Computed values

1. cubic MnBa2TeO6 (Fm-3m), (001) plane strained biaxially by +0.75%: r2SCAN+rVV10 (remark: not the ground state) total magnetic moment per atom 0.50 Bohr magnetons per atom
2. tetragonal intermetallic LuScIn2 (P4/mmm): HSE mean density of states in a window of roughly ±0.4 eV centred on EF 0.617 states/eV per atom, ω_max(Γ) of the simulation cell 211.5 1/cm, formation energy referenced to the P4/mmm phases of ScIn and LuIn 11.51 meV/atom
3. trigonal NaSrInF6 (sodium strontium indium fluoride) (P312): GGA-PBEsol electron effective mass 0.62 m_e
4. trigonal HgPbSeTe (P3m1): GGA-PBEsol atomic volume 36.4 Å^3/atom
5. BrCl (Cmcm), +0.5% biaxial strain in the (100) plane: HSE06+D3 calculated smallest direct gap 3.298 eV
6. AlPSiSe (P3m1): rev-vdW-DF2 atomic volume 22.8 Å^3/atom
7. trigonal ordered Cd0.75Hg0.25S0.25Te0.75 (P3m1), -1.5% strain along [11-20], no Poisson relaxation: HSE calculated band gap 0.34 eV
8. SrAu3Ag2 (P6/mmm): HSE (remark: doubtful: it includes the strain energy of another functional's geometry) ΔHf -0.35 eV atom⁻¹
9. tetragonal NbTa2C2Si (I4mm), same cell size and shape as Ta2VC2Si: r2SCAN+SOC mean density of states in a window of roughly ±0.2 eV centred on EF 0.208 states/eV per atom
10. zircon-type VLuO4 (I41/amd), +1% axial strain in the [110] direction: DD-RSH-CAM+SOC calculated smallest direct gap 6.085 eV [experiment: unstrained VLuO4 (I41/amd): band gap = 3.87 eV (luminescence excitation spectra)]
11. monoclinic Co2Ca2Ge2C (C2/m): HSE atomic volume 16.4 Å^3/atom
12. GeSi5C5Sn (P3m1), at 10 GPa: GGA-PBEsol mean density of states in a window of roughly ±0.4 eV centred on EF 0.127 states/eV per atom
13. tetragonal ordered Al0.25Ga0.75Y (P4/mmm): PET-OMat-S (machine-learned potential) c44 57.51 GPa, νH 0.314, aggregate compressional wave velocity VP 4.363 km/s, isotropic aggregate VS 2.274 km/s, Debye temperature from elastic constants 266.4 K
14. Zr4CN3 (R-3m), at 9 GPa: GGA-PBEsol calculated band gap 0.00 eV
15. Ca3Fe2O5 (Immm): HSE atomic volume 12.8 Å^3/atom
16. PbWF6 (Fm-3m): MS-PBEl atomic volume 22.2 Å^3/atom
17. Ba2Tl2O5 (Ima2), -1.2% biaxial strain in the (001) plane: PET-MAD-S 1.6 (machine-learned potential) atomic volume 18.1 Å^3/atom [experiment: unstrained Ba2Tl2O5 (Pnma): volume = 18.17 Å³/atom (diffraction)]
18. rhombohedral Na4ZnAs2 (sodium zinc arsenide) (R-3m): r²SCAN ΔHf -0.56 eV atom⁻¹
19. trigonal Ti3Pt3Pb2Si (titanium platinum lead silicide) (P3m1): MS2 (remark: doubtful: it includes the strain energy of another functional's geometry) ΔHf -0.61 eV atom⁻¹
20. tetragonal LaCuTe2 (lanthanum copper telluride) (P-421m): r²SCAN ω_max(Γ) of the simulation cell 157.0 1/cm
21. Sr3Ca3As4P2 (P-62m): DFT-LDA ΔHf -1.13 eV atom⁻¹
22. Mg2NiIr (Fm-3m): DFT-LDA atomic volume 13.7 Å^3/atom
23. orthorhombic intermetallic Co2TaAl3 (Cmmm): OFR2 ΔHf -0.26 eV atom⁻¹
24. NaBi2TaO6 (R3), +3% biaxial strain in the (10-10) plane: r²SCAN atomic volume 14.8 Å^3/atom